NbTlBa₂O₆ (R3̄, #148), +1.6% strain along the [0001] axis, no transverse cell relaxation by r²SCAN => conduction-band effective mass 0.34 m0
CdPb₅Se₃Te₃ (P3m1, #156) by HSE => heat of formation -0.51 eV atom⁻¹
UAsSe (P4/nmm, #129) by GGA-PBEsol => unit cell dimension a 3.916 Å, c-axis length 8.158 Å, volumetric mass density 10.40 g/cc, average nearest-neighbor distance 2.827 Å [measured: a = 3.962, c = 8.422 Å (ZrSiS type), density 9.831 g/cm³ (PbFCl type, X-ray diffraction)]
PbO₂ (Pnma, #62), +1.5% (010) biaxial strain, out-of-plane dimension fixed by r²SCAN => average nearest-neighbor distance 2.229 Å, shortest bond length from Pb to its first coordination sphere 2.214 Å, distance from lead to the furthest atom in its first coordination sphere 2.345 Å
WC (P6₃/mmc, #194) by DFT-LDA => heat of formation -0.08 eV atom⁻¹ [measured: WC (P-6m2): formation enthalpy -38 kJ/mol (298 K)]
C9H6CrO3 (P21/m) by DFT-LDA => cell volume per atom 10.0 A^3/atom [measured: volume 11.10 Å³/atom (100 K, diffraction)]
MgZr2Pt4Zn (R3m), R3m order with 25% unlike pairs by r²SCAN => cell volume per atom 17.1 A^3/atom
HfSrSe₃ (Cmcm, #63) by M08-SO => calculated minimum vertical band gap 3.259 eV
ZnBeTe₂ (Pm, #6), ordering with Pm symmetry, 50% of pairs unlike by GGA-PBEsol => heat of formation -0.36 eV atom⁻¹
Sn2H7N3O2 (P-1) by SevenNet-l3i5+D3(BJ) (machine-learned potential) => heat of formation -0.05 eV atom⁻¹
MnTlCsCl₄Br₂ (I4̄m2, #119) by HSE => volumetric mass density 4.142 g/cc, average nearest-neighbor distance 2.629 Å, unit cell dimension a 7.366 Å, c-axis length 10.25 Å, mean Tl-site bond distance (CN = 12) 3.674 Å
InAu₅ (P2/m, #10) by BEEF-vdW => cell volume per atom 19.3 A^3/atom
Ag4Zn2SnSiO8 (P1) by GW (G₀W₀@r2SCAN) => calculated VBM–CBM gap 1.53 eV
CuAgCs₂Br₆ (I4/mmm, #139), (001) plane strained biaxially by +1% by r²SCAN => strain energy E_s 0.844 meV atom⁻¹, average in-plane stress (σ_xx + σ_yy)/2 (tensile > 0) 0.446 GPa
Ga₂Se₃ (Pnma, #62) by HSE => calculated minimum vertical band gap 2.122 eV, 50th-percentile optical transition energy 6.091 eV [measured: Ga2Se3 (α, sphalerite, F-43m): smallest direct gap 2.1 eV]
BaAs₂Cl₈ (C2/m, #12) by DFT-LDA (remark: doubtful: it includes the strain energy of another functional's geometry) => heat of formation -1.26 eV atom⁻¹